At the DFT-PBEsol level, Ta7Fe6 in R-3m (+0.8% biaxial strain in the (0001) plane) shows a density of states within about 0.4 eV of the Fermi level of 1.099 states/eV per atom, a spin polarisation near the Fermi level of -13.30 %, a largest spin moment on one atom of 1.145 μB, an energy relative to the unstrained cell of 2.336 meV/atom and a mean in-plane stress, positive in tension of 3.131 GPa.

At the DFT-PBE level, Mn2PBr in #8 (+1% uniaxial strain along [100]) shows a net magnetic moment of 0.0 μB per atom.

At the PET-OMAD-S (machine-learned potential) level, PdCoSi2 in #11 (+1.5% uniaxial strain along [100]) shows a volume of 13 Å³ per atom.

According to DFT (LDA), ZrSi2O6 in #21 (+2.4% biaxial strain in the (001) plane, other dimensions held) has a mean electron effective mass of 0.66 electron masses.

According to DFT-PBEsol, fluorite-type LaH2 in #225 (remark: without LO-TO splitting) has a highest zone-center phonon frequency of 965 cm⁻¹.

According to DFT-PBEsol, VLiI2F in #10 has a mean distance from the Li site to its 4 nearest neighbours of 2.885 Å.

At the DFT-r2SCAN level, TiCr2Ge6 in #21 (-4.5% biaxial strain in the (001) plane) (remark: doubtful) shows a density of states within about 0.2 eV of the Fermi level of 0.395 states/eV per atom, a spin polarisation near the Fermi level of 18.03 %, an energy relative to the unstrained cell of 50.41 meV/atom and a mean in-plane stress, positive in tension of -13.58 GPa.

According to DFT-PBE, B2 AuZn (remark: without LO-TO splitting) has a highest zone-center phonon frequency of 128 cm⁻¹.

According to DFT-PBEsol, WMo in #47 (-1.5% biaxial strain in the (100) plane) has a density of states within about 0.2 eV of the Fermi level of 0.549 states/eV per atom, an energy relative to the unstrained cell of 13.56 meV/atom and a mean in-plane stress, positive in tension of -9.164 GPa.

At the MACE-MPA-0 (machine-learned potential) level, LuScTa2O8 in C2 (-3% biaxial strain in the (001) plane) shows a volume of 11 Å³ per atom.

In experiments on MgO (Fm-3m), the volume is 9.34 Å³/atom (diffraction). At the SevenNet-l3i5 (machine-learned potential) level, h-MgO shows a volume of 11 Å³ per atom.

At the PET-OMAD-S (machine-learned potential) level, CaGaN in #129 (-1.6% biaxial strain in the (001) plane) shows an energy relative to the unstrained cell of 4.569 meV/atom and a mean in-plane stress, positive in tension of -3.022 GPa.

At the DFT (LDA) level, InGaSe2 in P-6m2 shows a formation energy of -0.5 eV per atom.

At the DFT-PBEsol level, ZnWF6 in #148 shows a volume of 13 Å³ per atom.

At the DFT-PBE level, SrPbTi2O6 in #107 (remark: doubtful) shows a hole mass (harmonic mean over directions) of 0.943 m_e.

At the DFT (LDA) level, BSb in #194 shows a formation energy of 0.9 eV per atom.

At the rVV10 level, AlB5N4Sb2 in #156 shows a formation energy of 0.4 eV per atom.

According to DFT-PBE, SrAl2ZrO6 in #44 (at 3 GPa) (remark: doubtful) has a hole mass (harmonic mean over directions) of 1.323 m_e.

According to MACE-MPA-0 (machine-learned potential), Si4C3Ge in Cm (-4.5% uniaxial strain along [100], other dimensions held) has an energy relative to the unstrained cell of 25.51 meV/atom and a uniaxial stress, positive in tension of -14.69 GPa.

According to vdW-DF2, Lu3ScAg4 in Im-3m (on the lattice of ScCd3Ag4) has a density of states at the Fermi level of 0.624 states/eV per atom.

According to DFT-HSE06, Ge3Sc2Se3Te3 in #12 (at 1.5 GPa) has a theoretical band gap of 0.8 eV.

According to PET-OMAD-S (machine-learned potential), ScB2N3 in #38 (remark: doubtful: it includes the strain energy of another functional's geometry) has a formation energy of -0.9 eV per atom.

According to DFT-PBE, BaHfAl4 in F-43m (-1% biaxial strain in the (111) plane) has a volume of 21 Å³ per atom.

At the PW91 level, Sb4GaVO10 in #8 (remark: doubtful: it includes the strain energy of another functional's geometry) shows a formation energy of -1.6 eV per atom.